Computed values

formula; symmetry; system; theory; remark; calculated minimum vertical band gap [eV]; measured
ZnGaAsS; R3m; -; r²SCAN+D3(BJ)-ATM; -; 1.545; -
PbHg4Te5; I-4m2; -; HSE06 hybrid DFT; -; 0.554; -
Sr2Al2O5; Immm; -; r2SCAN meta-GGA; -; 2.792; -
beta-PbO; -; +3.6% biaxial strain parallel to (100); HSE06 hybrid DFT; -; 3.274; unstrained PbO (P4/nmm): smallest direct gap 2.84 eV (300 K, optical absorption)
CH7N7O4; Pc; -1% biaxial strain parallel to (001); DFT-LDA; -; 2.164; -
perovskite BaSnO3; -; at 2 gigapascals; vdW-DF2; doubtful: the gap is so narrow that the bands may be crossed or inverted; 0.495; BaSnO3 (cubic perovskite, Pm-3m) at ambient pressure: smallest direct gap 3.1 eV (single crystal, optical transmission)
ZnS; P3m1; -; SCAN0; -; 4.369; ZnS (β, F-43m): band gap 3.6 eV (0 K)
MgCdS2; Amm2; -; GGA-PBEsol; -; 1.819; -